Simulation summary

## Heusler Co₂FeSi, Ge_Si, 25% Ge
DFT (LDA) results
net spin magnetisation per cell: 22.43 μ_B
highest spin moment of any atom: 2.978 μ_B

## TiSnSe₄ (P2/m, #10), As_Se (next to 1 Sn and 2 Ti), 1 in 16
DFT (LDA) results
substitution energy E_sub: 1.04 eV

## Pb₂SSe (R3̄m, #166), (112̄0) face, 6.4 Å film
DFT-PBEsol results
workfunction: 4.38 eV

## Y₂C₂IBr, freestanding sheet
DFT-PBE results
remark: doubtful: it includes the strain energy of another functional's geometry
enthalpy of mixing from the two-dimensional end members YCI and YCBr of the same structure type: 0.264 meV per atom

## paraelectric LiTaO₃
DFT (LDA) results
formation energy: -3.01 eV atom⁻¹
lab value: LiTaO3 (hexagonal, R3c): formation enthalpy = -1419.2 kJ/mol (298 K)

## HfSiO₄ (I4₁/amd, #141), (110) face, 9.4 Å film
DFT (r2SCAN) results
valence band maximum below the vacuum level: 8.22 eV

## BaCd₂Sb₂, (101̄1)-oriented film, about 7 Å thick (on the ordered crystal's own axes)
DFT (LDA) results
electron affinity χ: 3.35 eV

## cubic AlP
hybrid DFT (HSE06) results
computed electronic band gap: 2.35 eV
lab value: band gap = 2.45 eV (zincblende, 298 K, indirect)

## FeB-type TiSi (Pnma), (001) surface, 5.0 Å film
DFT-PBE results
surface energy per unit area: 2.37 J/m^2

## Pt, (111) film, about 9 Å thick
rSCAN results
workfunction: 5.80 eV

## Ge₅STe₄ (Cm, #8), (010) face, 6.1 Å film
HSE06@PBE results
computed electronic band gap: 0.75 eV

## Hf₂ZrTi₂N₅ (R3̄m, #166), C_N (next to 6 Hf), 20% C
DFT-PBE results
near-Fermi-level density of states (DOS, window half-width ≈ 0.4 eV): 0.345 states/eV per atom

## Ga₂AlSbAs₂ (Cm, #8)
DFT-PBEsol results
mean Sb–neighbor distance (4 nearest neighbors): 2.601 Å
mean As–neighbor distance (4 nearest neighbors): 2.484 Å

## pyrite-type PtSb₂
DFT-PBE results
near-Fermi-level density of states (DOS, window half-width ≈ 0.4 eV): 0.158 states/eV per atom

## SnPbZrTiO₆ (Pmm2, #25)
DFT-PBE results
formation energy: -2.40 eV atom⁻¹

## Th2S3-type Ti₂O₃
DFT-PBEsol results
lattice parameter a: 7.783 Å
b: 2.820 Å
unit-cell edge length c: 8.082 Å
D_calc: 5.381 g/cm³
mean nearest-neighbor separation: 2.033 Å
shortest interatomic distance: 1.988 Å
lab value: a = 7.825, b = 2.851, c = 8.097 Å (powder, X-ray diffraction, on the paper's own axes); Ti2O3 (R-3c): density = 4.56 g/cm³

## NiFe, (001)-oriented film, about 9 Å thick ({110} on the underlying cubic axes), with Mn for the outermost Fe
DFT (r2SCAN) results
near-Fermi-level density of states (DOS, window half-width ≈ 0.2 eV): 0.816 states/eV per atom
spin polarization around the Fermi energy: -62.10 %
highest spin moment of any atom: 3.988 μ_B

## Hf₅ZrN₆ (C2/m, #12)
revPBE results
remark: doubtful: it includes the strain energy of another functional's geometry
formation energy: -1.76 eV atom⁻¹

## SiC (P3m1, #156), neutral V_Si (site 1 of 3), 24-atom cell
r²SCANh results
computed HOMO-LUMO gap: 0.796 eV

## KPt₂Se₃ (R3̄m, #166), Cu_Pt (6-fold site), 1 in 8
DFT-PBE results
lattice parameter a: 7.516 Å
unit-cell edge length c: 19.66 Å
average distance from the dopant site to its 6 nearest neighbors: 2.549 Å
volume change per atom: -0.603 %

## ZrPtSi (Pnma, #62), (010) face, 7.8 Å film
DFT (r2SCAN) results
remark: doubtful: it includes the strain energy of another functional's geometry
surface energy per unit area: 2.41 J/m^2

## Ti2AlN3 (P-1), neutral Al vacancy, 36-atom cell, from the pure elements
DFT (r2SCAN) results
defect formation energy: 0.60 eV

## Mg₂Bi₃SbO₁₂ (Cmm2, #35)
HSE03 results
computed electronic band gap: 1.07 eV

## MgCu2-type SrAl₂, neutral V_Sr, 48-atom cell, Sr-rich
MACE-MPA-0 (machine-learned potential) results
defect formation energy: 1.85 eV